First-principles data

At the r2SCAN meta-GGA level, AuSr3Ba (Pm-3m) shows a states at the Fermi level per eV per atom of its element (Ba 5d) of 1.44, a states at the Fermi level per eV per atom of its element (Sr 4d) of 0.59 and a states at the Fermi level per eV per atom of its element (Au 5d) of 0.027.
According to r2SCAN meta-GGA, ZnPt3Y2 (Fmmm) has a mean interband ε2 from 800 to 2500 nm of 30.
According to r²SCAN+rVV10, AlGaIn2Te4 (C2) has an electron mass (at 3° from the normal to the ab plane) of 0.13 m_e, an electron mass (at 3° from a) of 1.2 m_e and an electron mass (along b) of 1.7 m_e.
In experiments on K2SrTa2O7 (I4/mmm), the band gap is 3.8 eV (powder, diffuse reflectance). At the r²SCAN + SOC level, K2SrTa2O7 (I4/mmm) shows a r2SCAN gap with the coupling of 2.60 eV.